DFT results

Compound & Symmetry & System & experiment & Method & Remark & Result \\
\hline
InTi3N2 & P63/mmc & - & - & r2SCAN, at 300 K with vibrations & - & equilibrium volume at 300 K (r2SCAN + phonons) 12.81 Å^3/atom \\
ordered HgTe₀.₈Se₀.₂ & R3m & - & - & r2SCAN+rVV10, with independent particles & - & film k at 365 nm 1.35; refractive index n of the film at 365 nm 2.61 \\
potassium plumbate & Cmc2₁ & - & K2PbO3 (P63/mcm): volume = 15.87 Å³/atom (diffraction) & r2SCANh & - & atomic volume 18 Å^3/atom \\
As₈Te₃ & R3̄m & - & - & r2SCAN meta-GGA & - & atomic volume 26 Å^3/atom \\
Y₄AgIn₃ & Im3̄m & - & - & r2SCAN meta-GGA & - & r2SCAN electron-phonon resistivity at 300 K in the lowest-resistivity direction 46.26 micro-ohm cm; r2SCAN electrical resistivity anisotropy ratio (max/min) 1.00; r2SCAN electron-phonon resistivity at 77 K in the Ziman approximation 9.59 micro-ohm cm; r2SCAN relative temperature coefficient of the electron-phonon resistivity, d(ln ρ)/dT, at 300 K 0.345 % per K; Drude momentum relaxation time at T = 300 K calculated with r²SCAN 8.7 fs; intraband plasma energy at the r2SCAN level 3.49 eV \\
MoGeAs & C2/m & - & - & r2SCAN meta-GGA & - & enthalpy of formation -0.2 eV/atom \\
Ho2Mo2C3 & C2/m & - & - & r2SCAN meta-GGA & - & shear modulus G 110 GPa; E 271 GPa \\
Bi₂GeSe₄ (112̄0) surface & R3m & - & - & r2SCAN+rVV10 & - & surface energy γ 0.5 J/m² \\
fergusonite neodymium niobate & - & - & - & r2SCAN meta-GGA & - & κ_lat along the a axis at 300 K from the phonon Boltzmann equation in r2SCAN 3.67 W/mK; κ_ph(300 K) parallel to b from the Peierls–Boltzmann equation at the r²SCAN level 3.03 W/mK; lattice thermal conductivity κ_L in the c direction at 300 K from the phonon BTE with the r2SCAN functional 4.23 W/mK; Λ_50 at 300 K (phonon BTE, r2SCAN) 10.8 nm; average lattice thermal conductivity κ_L at 300 K without isotope scattering (Boltzmann transport equation, r2SCAN) 3.65 W/mK; τ_4ph⁻¹/τ_tot⁻¹ for heat-carrying modes (r2SCAN-BTE, T = 300 K) 16.1 % \\
B-holmium oxide & - & - & Ho2O3 (C-type, Ia-3): formation enthalpy = -1880.7 kJ/mol (298 K) & r2SCAN meta-GGA & - & enthalpy of formation -3.9 eV/atom \\
Ta₈W & I4/mmm & - & - & r2SCAN+rVV10 & - & net magnetic moment μ 0.0 Bohr magnetons per atom \\
Li₄GaCr₃O₈ & P2/m & - & - & Boltzmann equation in r2SCAN+U & without scattering by spins & ratio of maximum to minimum directional lattice thermal conductivity at 300 K from the Boltzmann transport equation with r2SCAN+U 2.12; lowest directional κ_L at 300 K (r²SCAN+U) 5.43 W/mK; directionally averaged κ_L at 300 K (BTE, r2SCAN+U) 9.29 W/mK \\
Na5UO5 & C2/m & - & - & r2SCAN meta-GGA & - & calculated density 4.60 g/cm³; ΔE vs. competing phases -34 meV/atom; cohesive energy E_c 4.62 eV/atom \\
Ta4NiGa & P4/mcc & - & - & the Boltzmann equation for a metal (r2SCAN, scaled by Ziman's formula, with PBEsol's spin-orbit correction) & - & phonon-limited resistivity at 77 K from the Ziman formula (r2SCAN, including any spin-orbit correction) 12.86 micro-ohm cm \\
SbTeSe4 & P2/m & - & - & rev-vdW-DF2 & - & calculated density 5.82 g/cm³; ΔE vs. competing phases 37 meV/atom; Fermi-level density of states 0.36 per eV per atom \\
Ag₂HgGeTe₃S & Cm & - & - & Boltzmann equation in r2SCAN & - & mean phonon Γ/ω at 300 K (r2SCAN BTE) 8.17 % \\
ordered AgAlTe₁.₅Se₀.₅ & C2 & - & - & the study of doping limits (r2SCAN+rVV10, against HSE06's band edges) & - & p-type doping limit above the VBM -0.08 eV; upper limit of the Fermi level under n-type doping, measured down from the CBM 0.98 eV \\
Y₂Cu₂Ge₃ & Cmcm & - & - & r2SCAN meta-GGA & - & shear modulus G 58 GPa; E 147 GPa \\
NiAuGa₄ & P4/mmm & - & - & r2SCAN meta-GGA & - & calculated density 8.86 g/cm³; ΔE vs. competing phases 9 meV/atom; cohesive energy E_c 3.53 eV/atom; Fermi-level density of states 0.32 per eV per atom \\
cubic CsPbF3 & Pm-3m & - & - & HSE06 hybrid DFT & - & calculated band gap 3.7 eV \\
CdZrN₂ & P3m1 & - & - & Boltzmann equation in the hybrid HSE06 & - & HSE06 Boltzmann-transport lattice thermal conductivity anisotropy (highest/lowest direction) at 300 K 1.44; lowest directional lattice thermal conductivity at 300 K from the Boltzmann transport equation with HSE06 6.09 W/mK; HSE06 average phonon linewidth-to-frequency ratio at 300 K 3.1 %; HSE06-BTE ⟨κ_l⟩ at 300 K 7.89 W/mK \\
SbO(AsO4) & P212121 & - & - & HSE06 hybrid DFT & - & calculated smallest direct gap 3.95 eV; calculated density 4.57 g/cm³; ΔE vs. competing phases -96 meV/atom \\
CaNi₂Al & Pmma & - & - & r2SCAN meta-GGA & - & shear modulus G 37 GPa; E 95 GPa \\
Ti2ReHg & Fm-3m & (331) surface & - & r2SCAN+rVV10 & - & surface energy γ 2.3 J/m² \\